optB88-vdW//r²SCAN+rVV10 gives HfCl4 adsorbed on a full inhibitor layer of pivalic acid (bound by tBuCOOH → C5H9O2* + ½ H2; 3.8 per nm²), less one molecule per cell, on clean Ru(0001) (1.57 nm² cell) (remark: not checked against measurements; it binds more strongly between the inhibitors) a molecular ΔE_ads (negative for binding) of -0.68 eV.
r2SCAN predicts that an O atom (bonded to 2 In and 1 Ga; 3.69 Å from the defect) at an O vacancy holding two H (charge +2; as one H on metal and a hydroxyl; the missing O was bonded to 2 In and 1 Ga; nearest metals Ga at 1.8 Å, In at 2.4 Å, Zn at 2.9 Å, In at 3.0 Å and In at 3.7 Å) in a-InGaZnO4 (cooling rate 270 K/ps) (remark: not checked against measurements; a learned potential made the glass; without the cell's charged background, about 0.2 eV higher per unit of positive charge; with the core hole its sign may differ) has a ΔEB(O 1s, initial state) with respect to the pristine-film O average of 0.14 eV and a ΔEB(O 1s, initial state) with respect to the same site in the defect-free cell of 0.07 eV.
rev-vdW-DF2 predicts that CoF2 (space group P4_2/mnm) (remark: open d shells are described poorly without a U) has a cell volume per atom of 11.7 Å³ per atom. Measurements on CoF2 (P42/mnm) find a volume of 11.68 Å³/atom (293 K, diffraction).
DD-r²SCAN gives substitutional F on the O site in monoclinic HfO2 (on the O site with 3 Hf neighbours at a mean 2.08 Å, net spin 0 μB at charge +1 and 1 μB at charge 0) (remark: such values missed their lab check) a vertical optical ionization energy, electron to the conduction band, initial charge state 0 of 1.65 eV.